Computed values

| formula | symmetry | case | method | remark | result | experimental value |
|---|---|---|---|---|---|---|
| orthorhombic Ti3TaNb2Mo3Al3 | #35 | - | optB88-vdW | doubtful: it includes the strain energy of another functional's geometry | formation energy referenced to the P4mm phases of TiNbMoAl and TiTaMoAl 0.209 meV atom⁻¹ | - |
| monoclinic Rb2NaRhI4Br2 | #12 | - | DFT-LDA | - | highest Gamma-point phonon wavenumber of the calculated cell 255.8 1/cm; formation energy referenced to the P-3m1 phases of Rb2NaRhBr6 and Rb2NaRhI6 -0.589 meV atom⁻¹ | - |
| monoclinic ordered YCuTe1.5S0.5 | #8 | - | PET-MAD-S 1.6 (machine-learned potential) | - | G_VRH 29.70 GPa; polycrystalline Young's modulus (Hill) 75.85 GPa; highest Gamma-point phonon wavenumber of the calculated cell 284.7 1/cm; formation energy referenced to the P3m1 phases of YCuS2 and YCuTe2 44.99 meV atom⁻¹; polycrystalline Poisson's ratio ν (Hill average) 0.277; speed of sound (longitudinal, polycrystalline) 4.069 km/s | - |
| orthorhombic Sr2Pd2FeRuGe4 | #21 | - | HSE06 hybrid DFT | doubtful: the cell isn't fully relaxed | calculated band gap Eg 0.00 eV | - |
| cubic FeAl | #221 | - | HSE06 hybrid DFT | - | DOS near EF (about ±0.2 eV) 0.780 states/eV per atom; spin polarisation near the Fermi level -85.34 %; max. atomic spin moment ms 1.039 μ_B | ordered moment 0 μB (for Fe) |
| rhombohedral YTiBr6 | #146 | - | HSE06+D3(BJ) | doubtful | calculated band gap Eg 2.51 eV | - |
| rhombohedral Si4GePt3 | #146 | - | HSE06 hybrid DFT | doubtful: it includes the strain energy of another functional's geometry | E_form -0.23 eV/atom | - |
| 2H-NbS2 | P63/mmc | +6.75% shear strain between [1-100] and [0001] | rVV10 | - | DOS near EF (about ±0.2 eV) 0.963 states/eV per atom; strain energy 3.629 meV atom⁻¹; shear stress 0.694 GPa | - |
| tetragonal Mg4LaZn3 | #123 | - | r2SCAN meta-GGA | - | V/N 22.4 Å3/atom | - |
| NaLi2Sb | Amm2 | - | WC | - | effective mass of electrons 0.15 m₀ | - |
| Ca4P2ClBr | P2/m | on the lattice of Sr4P2ClBr | r2SCAN meta-GGA | without LO-TO splitting | ω_max(Γ) 261 1/cm | - |
| rhombohedral AgTlSe2 | #166 | biaxial ε∥ = +2.4%, (11-20) plane | mBEEF | doubtful | strain energy 4.387 meV atom⁻¹ | - |
| BeCdSn2As4 | I-42m | - | DFT (PBEsol) | - | E_form -0.12 eV/atom | - |
| orthorhombic ordered Mg0.5Zn0.5Se | #31 | - | DFT-LDA | - | effective mass of electrons 0.14 m₀ | - |
| hexagonal NaLuO2 | #194 | uniaxial [1-100] strain of +2%, laterally clamped | DFT (PBEsol) | - | lowest zone-center optical phonon frequency (negative if imaginary) 28.61 1/cm; average high-frequency dielectric constant 3.730; directionally averaged long-wavelength refractive index 1.931 | - |
| WC-type RuB | - | - | SG4 | without LO-TO splitting | ω_max(Γ) 571 1/cm | - |